Calculated properties

Cd4Mg6TeS3Se6 in Pm
functional: MACE-MPA-0 (machine-learned potential)
VRH shear modulus G: 15.90 GPa
Young's modulus E in the Hill approximation: 42.65 GPa
Poisson's ratio (Voigt–Reuss–Hill average): 0.341
longitudinal sound velocity v_l (polycrystalline): 4.135 km s⁻¹
polycrystalline shear wave velocity: 2.030 km s⁻¹
elastic Debye temperature θ_D: 224.0 K

Ba1 I6 Sr1 Tl2 in R3, +4.5% uniaxial strain parallel to [0001]
functional: PBEsol
m_e*: 0.88 m_e

Ba2 Br2 S1 in R-3m, constrained to the Pb2SBr2 lattice
functional: BEEF-vdW
incompressibility: 33 GPa

Ag1 Sc1 Se2 in P-421m
functional: MS-B86bl
orientationally averaged effective hole mass (harmonic average): 0.409 m_e

C6H6N2OS2 in P21
functional: r²SCAN+D3(BJ)
average volume per atom: 11.2 Å3/atom
experiment: volume = 11.79 Å³/atom (203 K, diffraction)

Cd2 Hg4 S3 Se3 in Cm, -2.4% (100) biaxial strain
functional: Stillinger-Weber (force field)
average volume per atom: 25.9 Å3/atom

C3 Ge5 Pb1 Si7 in R3m, external pressure of 4 GPa
functional: HSE12
DOS near E_F (about ±0.4 eV): 0.037 states/eV per atom

delafossite CuInO2 in R-3m, -1% uniaxial strain along [1-100]
functional: PBEsol
min. optical phonon freq. at Γ (imag. as negative): 121.8 cm-1

Al5 Ir4 Pt1 in P4/m
functional: PET-OMat-S (machine-learned potential)
min. optical phonon freq. at Γ (imag. as negative): 75.08 cm-1

Mo1 Pt2 Sn1 Te8 in P2/m
functional: rev-vdW-DF2
average volume per atom: 26.9 Å3/atom

Ga4 Ni3 Sr2 Zn1 in P-4m2
functional: PET-OMat-S (machine-learned potential)
VRH shear modulus G: 19.77 GPa
Young's modulus E in the Hill approximation: 54.21 GPa
C11: 116.0 GPa
C12: 29.32 GPa
C13: 63.96 GPa
C33: 84.91 GPa

Ni6In2SnSb in P-6m2
functional: PET-OMat-S (machine-learned potential)
min. optical phonon freq. at Γ (imag. as negative): 62.21 cm-1